Simulation summary

Mg2GeO4 (Imma) | HISS | computed direct band gap 6.242 eV; vs observed: Mg2GeO4 (spinel, Fd-3m): optical gap = 5.1 eV (film, spectroscopic ellipsometry)
Cu2Se (#96), constrained to the Cu2S lattice | r2SCAN50 | computed direct band gap 3.756 eV; vs observed: unstrained Cu2Se (fluorite, Fm-3m): band gap = 1.2 eV (300 K, direct, uncertain)
monoclinic ZrO2, at 5 GPa | HSE03 | computed direct band gap 5.183 eV; vs observed: ZrO2 (monoclinic, P21/c) at ambient pressure: smallest direct gap = 5.3 eV (electron energy loss spectroscopy)
La2Zn2AsSbO2 (P4mm), +2.4% biaxial strain in the (001) plane, other dimensions held | HSE06 hybrid DFT | computed direct band gap 0.800 eV | E(ε) − E(0) 13.23 meV/atom | average in-plane stress (tensile positive) 4.112 GPa
orthorhombic InVO4, uniaxial [100] strain of +1.6% | DD-r2SCANH | computed direct band gap 5.832 eV
Na2TiTeO6 (Fm-3m) | DD-r2SCANH | computed direct band gap 4.153 eV | 50th-percentile optical transition energy 9.523 eV
NaRbO2 (Imm2) | mBJ | computed direct band gap 5.738 eV
ZnSe (#136) | PBE0 | computed direct band gap 3.227 eV; vs observed: ZnSe (zincblende, F-43m): band gap = 2.82 eV (direct)
wurtzite ZnTe | HSEsol | computed direct band gap 2.123 eV; vs observed: ZnTe (P63mc): band gap = 2.3 eV (nanostructure, micro-photoluminescence of single nanowires at room temperature)
Pb3SnSe4 (R-3m) | r2SCAN meta-GGA | computed direct band gap 0.363 eV
GeBr4 (#121) | r2SCAN+D3(BJ) | computed direct band gap 3.408 eV
GaAl5N6 (P3m1), -1% uniaxial strain along [0001] | HSE06 hybrid DFT | computed direct band gap 4.699 eV
In2S3 (C2/m) | DD-RSH-CAM | computed direct band gap 2.147 eV; vs observed: In2S3 (β, I41/amd): smallest direct gap = 2.0 eV (300 K, optical)
CaCdPH (P63mc) | GW (G0W0 from HSE06) | computed direct band gap 2.702 eV
LuInV2O8 (#119) | HISS | computed direct band gap 5.214 eV
CaOBr (#12) | mBEEF | computed direct band gap 3.947 eV